## ScBe3B2 in P6/mmm
DFT-r2SCAN results
average volume per atom: 9 Å³/atom

## SrBe2N2 in I4/mcm
DFT-HSE06 results
average volume per atom: 12 Å³/atom
measured: volume 11.93 Å³/atom (diffraction)

## Cs3RbBr4 in R-3m
HSEsol results
computed bandgap energy: 5.5 eV

## Ba3Hg2As4 in C2/m
DFT-PBE results
average volume per atom: 30 Å³/atom